BiCdS2Br (C2/m): calculated and measured properties

Volume. Calculations give 26.03 Å³/atom with DFT (PBE), 25.43 Å³/atom with r2SCAN meta-GGA, 26.5 Å³/atom with MS-B86bl, 24.27 Å³/atom with DFT (PBEsol), 25.41 Å³/atom with PET-MAD-S 1.6 (machine-learned potential), 26.33 Å³/atom with MACE-MPA-0 (machine-learned potential), 24.27 Å³/atom with PET-OMAD-S (machine-learned potential), 24.94 Å³/atom with r2SCAN+D4, 26.87 Å³/atom with rMS-RPBEl, 27.34 Å³/atom with revPBE, 23.93 Å³/atom with DFT-LDA, 24.56 Å³/atom with PET-OMat-S+D3(BJ) (machine-learned potential), 24.78 Å³/atom with r2SCAN+rVV10 and 24.74 Å³/atom with MACE-MPA-0+D3(BJ) (machine-learned potential). Measurements give 24.94 Å³/atom (293 K, diffraction).